{"compound": "SrZn2N2", "space_group": "I4_1/amd, tetragonal", "method": "r2SCANh", "net magnetization [Bohr magnetons per atom]": 0.0}
{"compound": "GdNb2Mo3H4", "space_group": "P4/mmm, tetragonal", "method": "r²SCAN", "largest site-resolved magnetic moment [Bohr magnetons]": 6.91, "volume magnetization μ0M [T]": 0.70, "Fermi-level spin polarization magnitude [%]": 34, "magnetic energy difference ΔE = E_other − EFM (lowest-energy other order) [meV per magnetic atom]": 1}
{"compound": "Mn12F23", "space_group": "Cmmm", "method": "r2SCAN+U+rVV10", "atomic volume [Å3/atom]": 13}
{"compound": "Ni(NH3)2Cl2", "space_group": "Imm2", "method": "r2SCAN+rVV10", "E_form [eV per atom]": -0.7}
{"compound": "LiCuMgS2", "space_group": "P3m1", "method": "r2SCANh", "atomic volume [Å3/atom]": 16}
{"compound": "Cd2OS", "space_group": "Pmn2_1, orthorhombic", "method": "HSE06", "atomic volume [Å3/atom]": 20}
{"compound": "Cs2K3AgAs2", "space_group": "C222_1, orthorhombic", "method": "r2SCAN+rVV10", "atomic volume [Å3/atom]": 37}
{"compound": "Cs2NiBr6", "space_group": "Fm-3m", "method": "HSE06", "computed energy gap [eV]": 1.1}
{"compound": "HfSnO4", "space_group": "P2/c", "method": "HSE06", "net magnetization [Bohr magnetons per atom]": 0.0}
{"compound": "GdScVB6", "space_group": "Pmma", "method": "PBE", "net magnetization [Bohr magnetons per atom]": 0.0}
{"compound": "MnRu", "space_group": "Pnma, orthorhombic", "method": "r²SCAN", "atomic volume [Å3/atom]": 13}
{"compound": "parkerite (Ni3Bi2S2)", "method": "PBE", "net magnetization [Bohr magnetons per atom]": 0.0}
{"compound": "LiMn2Zn2P3", "space_group": "P3m1, trigonal", "method": "r2SCAN+rVV10", "magnetic energy difference ΔE = E_other − EFM (lowest-energy other order) [meV per magnetic atom]": -433}
{"compound": "Cs4RbMnS4", "space_group": "I222, orthorhombic", "method": "PBE", "mass density [g cm⁻³]": 3.29, "cohesive energy [eV per atom]": 2.96}
{"compound": "SmCd2Ga2", "space_group": "I4/mmm", "method": "r²SCAN", "E_form [eV per atom]": -0.5}
{"compound": "K2MgCd7", "space_group": "I4/mmm, tetragonal", "method": "r²SCAN", "atomic volume [Å3/atom]": 28}
{"compound": "BaInSn", "space_group": "P6_3/mmc, hexagonal", "method": "r²SCAN", "bulk modulus [GPa]": 34}
{"compound": "ThFeC", "space_group": "P4_2/mmc, tetragonal", "method": "the learned potential PET-OMATPES, at its own relaxed structure and not DFT's", "volume V from ML-potential-only geometry optimization [Å3/atom]": 17.51, "MLFF formation energy at the MLFF-optimized geometry [eV per atom]": -0.203, "energy above the convex hull after relaxation with a machine-learned potential alone [meV atom⁻¹]": 86}
{"compound": "Cs2SrMgH6", "space_group": "Fm-3m, cubic", "method": "HSE06", "computed energy gap [eV]": 4.0}
{"compound": "K2Au7As4", "space_group": "C2, monoclinic", "method": "r²SCAN", "atomic volume [Å3/atom]": 27}
{"compound": "Si15H4", "space_group": "F-43m, cubic", "method": "PBE", "mass density [g cm⁻³]": 2.07, "energy relative to competing phases [meV atom⁻¹]": 64, "cohesive energy [eV per atom]": 4.01}
{"compound": "VMoBC", "space_group": "Cmcm", "method": "PBE", "mass density [g cm⁻³]": 7.13, "cohesive energy [eV per atom]": 6.94, "total density of states (TDOS) at EF [per eV per atom]": 0.48}
{"compound": "PbCo(TeO3)2", "space_group": "P2_1/c, monoclinic", "method": "r2SCAN+U", "atomic volume [Å3/atom]": 15}
{"compound": "Zr6RuTe2", "space_group": "P-62m, hexagonal", "method": "PBE", "E_form [eV per atom]": -0.6}
{"compound": "Sr2YTaO6", "space_group": "P21/c", "method": "r²SCAN", "E_form [eV per atom]": -3.5}
{"compound": "K2PtF6", "space_group": "P-3m1, trigonal", "observed": "formation enthalpy -2055 kJ/mol (at 298 K, by solution calorimetry)", "method": "PBE", "E_form [eV per atom]": -2.2}
{"compound": "SrEuRu4As4", "space_group": "P4/mmm, tetragonal", "method": "r²SCAN", "atomic volume [Å3/atom]": 19}
{"compound": "CoVO3(PO4)", "space_group": "P21", "method": "r2SCAN+U", "atomic volume [Å3/atom]": 13}
{"compound": "KNaSO4", "space_group": "P31c, trigonal", "method": "HSE06", "computed smallest direct band-gap energy Eg,dir [eV]": 6.52}
{"compound": "Rb2SeCl6", "space_group": "Fm-3m, cubic", "method": "DD-RSH-CAM with spin-orbit coupling", "computed energy gap [eV]": 4.2}
{"compound": "SnNb3S6", "space_group": "P-6m2, hexagonal", "method": "r²SCAN", "atomic volume [Å3/atom]": 21}
{"compound": "GdNiZnGa2Al", "space_group": "Cmcm", "method": "r2SCAN+rVV10", "modulus of rigidity (G) [GPa]": 66, "Young's modulus of elasticity [GPa]": 162}